Simulation summary

rigid-ion Morse (force field) run on rutile-type ZrO2 (space group P42/mnm), -2.4% biaxial strain in the (100) plane finished: volume per atom = 13 Å^3/atom [expt.: unstrained ZrO2 (P21/c): volume = 11.72 Å³/atom (diffraction)]
AM05 run on NbTa2CN2 (space group P-6m2) finished: volume per atom = 11 Å^3/atom